Calculated properties

At the PBE+D3(BJ) level, Ga2Al2Se3S (P3m1) (at 1.5 GPa) shows a volume of 22.7 Å^3/atom.

At the GFN1-xTB (tight binding) level, ordered Si₀.₅Ge₀.₅ (Pmma) shows a volume of 23.1 Å^3/atom.

According to PBE, RuNi₃Si₄ (Pm) has a volume of 12.6 Å^3/atom.

At the PET-OMAD-S (machine-learned potential) level, YTaO4 (C2/m) (-3% uniaxial strain along [100]) shows a volume of 14.9 Å^3/atom. When unstrained YTaO4 (P2/c) is measured, the volume is 12.21 Å³/atom (diffraction).

At the PET-MAD-S 1.6 (machine-learned potential) level, PbSiGe₂ (Pmm2) (-1.6% [100] uniaxial strain) shows a volume of 26.4 Å^3/atom.

At the LDA level, MgS (magnesium sulphide) (P6₃mc) (-0.75% isotropic strain within the (112̄0) plane) shows a volume of 22.3 Å^3/atom. Experiment gives unstrained MgS (Fm-3m) a volume of 17.61 Å³/atom (diffraction).

At the SevenNet-0 (machine-learned potential) level, Mg4CdZnO6 (P-3m1) (+2% uniaxial strain along [11-20]) shows a volume of 10.5 Å^3/atom.

At the PBEsol level, ordered NiGe₀.₂₅Si₀.₇₅ (R3) (+2.4% isotropic strain within the (0001) plane) shows a volume of 11.8 Å^3/atom.

According to MACE-MPA-0 (machine-learned potential), GePbCSn (Pmm2) (remark: doubtful: it relaxed to a cell whose proportions differ from the given one's by over 8%) has a volume of 23.6 Å^3/atom.

According to PET-OMat-S+D3(BJ) (machine-learned potential), In₅GaP₆ (Pm) (-4.5% [010] uniaxial strain) has a volume of 24.1 Å^3/atom.

At the SevenNet-0 (machine-learned potential) level, ScGaAl2As4 (I4/mmm) shows a volume of 19.6 Å^3/atom.

At the PET-OMat-S (machine-learned potential) level, Co₄AlSiO₈ (F4̄3m) (-2.4% [111] uniaxial strain) shows a volume of 9.9 Å^3/atom.